## B1 GaN
DD-r2SCANH results
theoretical maximum gap around the Fermi energy: 2.197 eV
theoretical energy separation between the highest filled and lowest empty states: 2.197 eV
observed: GaN (phase not stated): band gap = 3.5 eV (300 K, direct, approximate)

## CuCsC2 in No. 131, N_C center, 1/16 substitution
AM05 results
theoretical maximum gap around the Fermi energy: 1.653 eV
theoretical energy separation between the highest filled and lowest empty states: 0.000 eV

## Sr2Nb2O7 in C2/m, neutral Sr vacancy, 33-atom cell
DFT-HSE06 results
theoretical maximum gap around the Fermi energy: 2.924 eV
theoretical energy separation between the highest filled and lowest empty states: 2.461 eV
net μ_spin per cell: 2 μ_B
maximum site-projected spin moment: 0.817 μ_B
observed: undoped Sr2Nb2O7 (layered perovskite, Cmc21): band gap = 3.9 eV

## In3GaAl2P6 in Cm, neutral P-on-Al antisite (site 2 of 2), 36-atom cell
N12-SX results
theoretical maximum gap around the Fermi energy: 0.805 eV
theoretical energy separation between the highest filled and lowest empty states: 0.731 eV

## CuInAl4O8 in F-43m, neutral Al vacancy, 28-atom cell
DFT-HSE06 results
remark: doubtful
theoretical maximum gap around the Fermi energy: 1.086 eV

## SiC in P3m1, Re substituting for Si (site 1 of 5), 1 in 20
mBJ results
theoretical maximum gap around the Fermi energy: 1.214 eV
theoretical energy separation between the highest filled and lowest empty states: 0.000 eV
observed: undoped SiC (6H, P63mc): band gap = 3.0 eV (300 K)

## MgBi2F12 in P-1, Cl substituting for F (site 4 of 6), 1 in 24
HSE06+D3(BJ) results
theoretical maximum gap around the Fermi energy: 5.463 eV
theoretical energy separation between the highest filled and lowest empty states: 3.168 eV

## CsNO2 in No. 152
DFT-HSE06 results
theoretical maximum gap around the Fermi energy: 4.296 eV
theoretical energy separation between the highest filled and lowest empty states: 4.296 eV

## ZnNiGeO4 in No. 63, S_O center (2-fold site), 1/16 substitution
DFT-PBEsol results
remark: not the ground state
theoretical maximum gap around the Fermi energy: 0.417 eV
theoretical energy separation between the highest filled and lowest empty states: 0.417 eV

## Al7GaN4P4 in No. 8
DFT-HSE06 results
theoretical maximum gap around the Fermi energy: 0.314 eV
theoretical energy separation between the highest filled and lowest empty states: 0.314 eV

## Ga3BP4 in No. 38, B_i[0] center, periodic cell with 32 atoms
DFT-HSE06 results
theoretical maximum gap around the Fermi energy: 1.026 eV
theoretical energy separation between the highest filled and lowest empty states: 0.000 eV

## monoclinic As2Te3, Lu_Te center (site 3 of 3), 1/18 substitution
r2SCAN+rVV10 results
theoretical maximum gap around the Fermi energy: 0.522 eV
theoretical energy separation between the highest filled and lowest empty states: 0.000 eV
observed: undoped As2Te3 (alpha, monoclinic, C2/m): band gap = 0.46 eV

## HfSn4Se10 in P-3m1, S substituting for Se (site 2 of 5), 2.5% S
HSE06+D3 results
theoretical maximum gap around the Fermi energy: 1.326 eV
theoretical energy separation between the highest filled and lowest empty states: 1.326 eV

## W2STe3 in No. 164
DFT-HSE06 results
theoretical maximum gap around the Fermi energy: 0.451 eV
theoretical energy separation between the highest filled and lowest empty states: 0.451 eV

## Ge5Si in No. 10, Ga_Si center, 1/8 substitution
DFT-HSE06 results
theoretical maximum gap around the Fermi energy: 0.707 eV
theoretical energy separation between the highest filled and lowest empty states: 0.000 eV

## SnPb3S4 in No. 2
TPSSh results
theoretical maximum gap around the Fermi energy: 0.570 eV
theoretical energy separation between the highest filled and lowest empty states: 0.570 eV

## 1T-SnSe2 in P-3m1, Te substituting for Se, 1 in 18
SCAN0 results
theoretical maximum gap around the Fermi energy: 1.917 eV
theoretical energy separation between the highest filled and lowest empty states: 1.917 eV
observed: undoped SnSe2 (CdI2 type (C6), P-3m1): band gap = 1.0 eV (indirect)

## beta-HgS, Cl_S center, x_Cl = 6.25%
DFT-HSE06 results
theoretical maximum gap around the Fermi energy: 0.340 eV
theoretical energy separation between the highest filled and lowest empty states: 0.000 eV
observed: HgS (F-43m): optical gap = 0.54 eV (film, absorption edge from transmission and reflection)

## ZnHgSSe in No. 6, S_Se[0] center (next to 3 Hg and 1 Zn), periodic cell with 32 atoms
DD-r2SCANH results
theoretical maximum gap around the Fermi energy: 1.220 eV
theoretical energy separation between the highest filled and lowest empty states: 1.220 eV

## MgMoF5 in C2/c, Ca substituting for Mg, 1 in 4
B3LYP results
remark: not the ground state
theoretical maximum gap around the Fermi energy: 3.405 eV
theoretical energy separation between the highest filled and lowest empty states: 3.405 eV
net μ_spin per cell: 12 μ_B
maximum site-projected spin moment: 1.972 μ_B

## GeSe2 in No. 12, P_Se center, 1/24 substitution
HSE06+D3(BJ) results
theoretical maximum gap around the Fermi energy: 1.372 eV
theoretical energy separation between the highest filled and lowest empty states: 1.372 eV
net μ_spin per cell: 1 μ_B
maximum site-projected spin moment: 0.458 μ_B
observed: undoped GeSe2 (amorphous): optical gap = 2.2 eV (optical absorption)

## Mg2HgZn3S6 in Cm, Ga substituting for Zn (site 3 of 3), 1 in 9
DFT-PBEsol results
theoretical maximum gap around the Fermi energy: 1.533 eV
theoretical energy separation between the highest filled and lowest empty states: 0.000 eV

## thortveitite-type Sc2Ge2O7, Ru_Ge center, 1/6 substitution
DFT-HSE06 results
theoretical maximum gap around the Fermi energy: 2.805 eV
theoretical energy separation between the highest filled and lowest empty states: 2.805 eV

## Mo2S3Te in P-3m1
GW (G0W0@r2SCAN) results
theoretical maximum gap around the Fermi energy: 0.517 eV
theoretical energy separation between the highest filled and lowest empty states: 0.517 eV